VASP (PBEsol with hybrid band edges) run on Si co-doped with Ga (10^20.16 cm⁻³) and Sn (10^20.1 cm⁻³) and grown at 1200 °C (remark: in holes, at the solubility limit) finished: log10 of the doping limit per cm³ = 20.05
r2SCAN run on Pt5Ga (P63/mcm) finished: formation energy = -0.24 eV/atom
r2SCAN+rVV10 run on h-boron nitride finished: volume = 8.8 Å³/atom; vs lab value: volume = 9.04 Å³/atom (diffraction)
Our DFT code (PBEsol) run on InSe: monolayer InSe with 1 F and 2 O added, structure 2264e0 finished: energy from the start = -4.30 eV